{"formula": "rhombohedral tin disulfide", "sg": "R-3m", "case": "under biaxial strain of +0.5% in the (10-10) plane", "xc": "r²SCAN+D3(BJ)", "atomic volume [Å^3/atom]": 23.2}
{"formula": "trigonal Ba2Cu6In", "sg": "P-3m1", "xc": "r²SCAN+D4+SOC", "atomic volume [Å^3/atom]": 20.0}
{"formula": "antiperovskite Ba3SnO", "xc": "SCAN+rVV10", "atomic volume [Å^3/atom]": 32.1, "measured": "volume = 32.34 Å³/atom (diffraction)"}
{"formula": "orthorhombic Sr2Tl2Se5", "sg": "Ima2", "xc": "PET-OMAD-S (machine-learned potential)", "atomic volume [Å^3/atom]": 30.3}
{"formula": "monoclinic C26H12F2N2O4", "sg": "P2_1/c", "case": "at 1 gigapascals", "xc": "SevenNet-0+D3(BJ) (machine-learned potential)", "remark": "doubtful: it relaxed to a cell whose proportions differ from the given one's by over 8%", "atomic volume [Å^3/atom]": 9.4, "measured": "C26H12F2N2O4 (P21/c) at ambient pressure: volume = 10.64 Å³/atom (295 K, diffraction)"}
{"formula": "Cd2Cu4S5Se", "sg": "P3m1", "xc": "PBEsol", "atomic volume [Å^3/atom]": 19.6}
{"formula": "tetragonal YNiIn5", "sg": "P4/mmm", "xc": "r²SCAN", "atomic volume [Å^3/atom]": 22.3}
{"formula": "rhombohedral In6WO12", "sg": "R-3", "case": "under biaxial strain of -1.5% in the (11-20) plane", "xc": "HSE06", "atomic volume [Å^3/atom]": 12.1, "measured": "unstrained In6WO12 (R-3): volume = 12.19 Å³/atom (diffraction)"}
{"formula": "orthorhombic La2OsFeSi4", "sg": "Amm2", "xc": "N12", "atomic volume [Å^3/atom]": 17.7}
{"formula": "monoclinic Bi3SbS3", "sg": "P2_1/m", "xc": "r²SCAN", "atomic volume [Å^3/atom]": 31.5}
{"formula": "monoclinic Ti4CoNiAl5", "sg": "Pm", "case": "under biaxial strain of -2% in the (010) plane", "xc": "PBEsol", "atomic volume [Å^3/atom]": 14.8}
{"formula": "tetragonal VPd7", "sg": "I4/mmm", "xc": "r²SCAN", "atomic volume [Å^3/atom]": 14.7}
{"formula": "Pb3In2Zn2P4", "sg": "P-3m1", "xc": "PBEsol", "atomic volume [Å^3/atom]": 22.4}
{"formula": "rhombohedral Ti2CoNiSi2", "sg": "R3m", "case": "under biaxial strain of +2% in the (0001) plane", "xc": "r²SCAN+rVV10", "atomic volume [Å^3/atom]": 14.7}
{"formula": "21R-silicon carbide", "case": "at 8 gigapascals", "xc": "EDIP (force field)", "atomic volume [Å^3/atom]": 10.0, "measured": "SiC (P3m1) at ambient pressure: volume = 10.33 Å³/atom (diffraction)"}
{"formula": "orthorhombic ordered HgSi0.25Ge0.75", "sg": "Pmm2", "xc": "PBEsol", "atomic volume [Å^3/atom]": 26.4}
{"formula": "orthorhombic MgAl2Se4", "sg": "Aem2", "xc": "r²SCAN", "atomic volume [Å^3/atom]": 25.5}
{"formula": "rhombohedral TiPt2S6", "sg": "R-3", "case": "at 3 gigapascals", "xc": "r²SCAN+D3(BJ)", "atomic volume [Å^3/atom]": 17.9}
{"formula": "trigonal TiPt2S2Se4", "sg": "P3m1", "xc": "rev-vdW-DF2", "atomic volume [Å^3/atom]": 20.4}
{"formula": "rhombohedral InSbSe2", "sg": "R-3m", "xc": "LDA", "atomic volume [Å^3/atom]": 25.2}
{"formula": "monoclinic PdHBr6", "sg": "C2/m", "xc": "r²SCAN+D3(BJ)", "atomic volume [Å^3/atom]": 26.0}
{"formula": "Ti2ZnGa", "sg": "P4/mmm", "case": "+1.2% biaxial strain in the (001) plane", "xc": "PBEsol", "atomic volume [Å^3/atom]": 15.1}
{"formula": "triclinic C12H18Cd2Cl4N6Te2", "sg": "P-1", "xc": "rVV10", "atomic volume [Å^3/atom]": 12.8}
{"formula": "rhombohedral Bi3SbSeTe5", "sg": "R3m", "case": "under biaxial strain of +3% in the (0001) plane", "xc": "rev-vdW-DF2", "atomic volume [Å^3/atom]": 34.0}